Computed values

| formula | space group | case | functional | volume [Å³ per atom] | experimental value |
|---|---|---|---|---|---|
| rock salt magnesia | - | - | LDA | 9.0 | volume = 9.33 Å³/atom (diffraction) |
| tetragonal CsAuCl3 perovskite | I4/mmm | - | PET-OMAD-S+D3(BJ) (machine-learned potential) | 26.9 | volume = 30.49 Å³/atom (diffraction) |
| cubic diamond (carbon) | - | at p = 8 GPa | PET-OMAD-S (machine-learned potential) | 5.5 | C (Fd-3m) at ambient pressure: volume = 5.67 Å³/atom (293 K, diffraction) |
| α-cristobalite SiO2 | P41212 | at 3 GPa | LAK | 12.3 | SiO2 (P41212) at ambient pressure: volume = 14.35 Å³/atom (diffraction) |
| ordered Mg0.5Zn0.5Te | P6_3mc | - | LDA+U | 29.7 | - |
| rock-salt HfN | Fm-3m | - | PBEsol | 11.3 | volume = 11.53 Å³/atom (diffraction) |
| CaF2 | Fm-3m | at 4 GPa | r²SCAN | 12.9 | CaF2 (Fm-3m) at ambient pressure: volume = 13.59 Å³/atom (diffraction) |
| L21 TiFe2Sn | - | - | MACE-MPA-0 (machine-learned potential) | 13.8 | volume = 13.96 Å³/atom (diffraction) |
| hexagonal nickel monotelluride | - | - | r²SCAN | 18.3 | volume = 18.15 Å³/atom (diffraction) |
| B2NP | P3m1 | - | GFN1-xTB (tight binding) | 9.0 | - |
| delafossite CuGaO2 | R-3m | - | WC | 11.1 | volume = 11.32 Å³/atom (diffraction) |
| C15 ZrMo2 | Fd-3m | ε_biax = -2.4% in the (001) plane | PBE | 18.0 | unstrained ZrMo2 (Fd-3m): volume = 18.20 Å³/atom (diffraction) |
| rutile-type ruthenium oxide | - | - | PET-OMat-S (machine-learned potential) | 10.6 | volume = 10.46 Å³/atom (diffraction) |
| AlBN2 | P3m1 | -1.2% biaxial strain in the (10-10) plane | PBEsol | 8.1 | - |
| ordered Sn0.5Si0.5O2 | I4_1md | - | PBEsol | 10.0 | - |
| c-boron monophosphide | - | -1% uniaxial strain parallel to [111] | PBEsol | 11.5 | unstrained BP (F-43m): volume = 11.77 Å³/atom (diffraction) |
| ordered Sn0.5Si0.5 | F-43m | - | PBEsol | 27.0 | - |
| GaAl2P3 | I-4m2 | - | LDA | 20.1 | - |
| TiHfCN | P3m1 | - | PBEsol | 10.8 | - |
| HfSiC2 | P3m1 | - | PBEsol | 13.0 | - |
| Pd | Fm-3m | -1.2% uniaxial strain along [001] | LDA | 14.0 | unstrained Pd (Fm-3m): volume = 14.75 Å³/atom (diffraction) |
| CsCl-type ScRh | - | - | LDA | 15.7 | volume = 16.45 Å³/atom (diffraction) |
| RuPtAgAl | F-43m | - | PBEsol | 14.6 | - |
| TiS2 (titanium(IV) sulfide) | I4_1/amd | - | MACE-MPA-0 (machine-learned potential) | 20.0 | TiS2 (C2/m): volume = 39.12 Å³/atom (diffraction) |
| NaN3 (sodium azide) | R-3m | - | r²SCAN | 14.2 | - |
| Li2CN2 (lithium carbodiimide) | I4/mmm | ε_biax = -1.5% in the (001) plane | PBEsol | 11.4 | unstrained Li2CN2 (I4/mmm): volume = 11.78 Å³/atom (diffraction) |
| zinc blende mercuric selenide | - | - | PBE | 30.8 | volume = 28.15 Å³/atom (diffraction) |
| CaC6 | Pm-3m | - | r²SCAN | 9.0 | - |
| hexagonal H2CdO2 | - | ε_biax = -1.6% in the (0001) plane | PBE+D3(BJ) | 9.9 | unstrained H2CdO2 (Cm): volume = 9.85 Å³/atom (diffraction) |
| ordered K0.5Li0.5 | Pm-3m | - | SCAN | 45.9 | - |
| BN (boron nitride) | F-43m | ε_biax = +1% in the (111) plane | LDA | 5.8 | unstrained BN (F-43m): volume = 5.91 Å³/atom (diffraction) |
| Ga2AlN3 | I-4m2 | ε_biax = -1% in the (001) plane | PBEsol | 11.0 | - |